According to HSE06, LaNbO₂F₄ (P6₃/m) has a calculated direct band gap of 4.83 eV.
At the r2SCAN+rVV10 level, Sc₄C₂PI (R3m) shows a calculated direct band gap of 0.51 eV.
At the HSE06 level, CuSbI (P3̄m1) shows a calculated direct band gap of 1.93 eV.
At the HSE06 level, Ca₃Mg₂Bi₂Te₂ (R3̄m) shows a calculated direct band gap of 2.03 eV.
According to HSE06, ScAl₂BC₃ (P6₃/mmc) has a calculated direct band gap of 2.42 eV.
According to HSE06, BaI2 (Fm-3m) has a calculated direct band gap of 4.51 eV and a calculated band gap with SOC of 4.44 eV.
According to HSE06, Rb₂CaZnH₆ (Fm3̄m) has a calculated direct band gap of 3.82 eV.
At the HSE06 level, Au₃NbTe₄ (P4̄3m) shows a calculated direct band gap of 1.76 eV.
At the r2SCAN level, phenakite-type lithium molybdate shows a calculated direct band gap of 4.88 eV.
At the HSE06 level, rubidium niobate (RbNbO₃) (R3m) shows a calculated direct band gap of 4.85 eV.
According to HSE06, K2Mg(SeO3)2 (R-3m) has a calculated direct band gap of 6.10 eV.
According to HSE06, Rb₂SrCl₄ (I4̄2d) has a calculated direct band gap of 6.29 eV.
At the r2SCAN+rVV10 level, zirconium trisulfide (ZrS₃) (P2₁/m) shows a calculated direct band gap of 1.54 eV. As measured, it has a smallest direct gap of 2.57 eV (ZrSe3 type, single crystal, E perpendicular to b, optical absorption).
According to r2SCAN+rVV10, TaS₂Cl₂ (C2/m) has a calculated direct band gap of 1.52 eV.
At the HSE06 level, Ca₂HgBr₆ (R3̄) shows a calculated direct band gap of 3.44 eV.
At the HSE06 level, BaCu2O2 (I41/amd) shows a calculated direct band gap of 2.60 eV.
According to HSE06, α-Zr₂N₂S has a calculated direct band gap of 2.62 eV.
At the r2SCAN level, Ca₂IrTaO₆ (R3̄) shows a calculated direct band gap of 1.97 eV.
According to r2SCAN+D4, YOF (P21/c) has a calculated direct band gap of 5.76 eV. Measurements on YOF (R-3m) find a band gap of 7.2 eV (powder).
According to HSE06, pyroxene-type BiGaO₃ has a calculated direct band gap of 3.17 eV.
At the HSE06 level, Al2TeO6 (P42/mnm) shows a calculated direct band gap of 4.29 eV.
At the HSE06+D3 level, ordered In₀.₅Al₀.₅I₂ (C2/m) shows a calculated direct band gap of 2.09 eV, a density of 5.08 g cm⁻³ and a ΔE vs. competing phases of 105 meV per atom.
According to HSE06, Pb₆O(BO₃)₃Br (Pbcm) has a calculated direct band gap of 3.96 eV.
At the HSE06 level, LuSeF (Cmcm) shows a calculated direct band gap of 4.10 eV.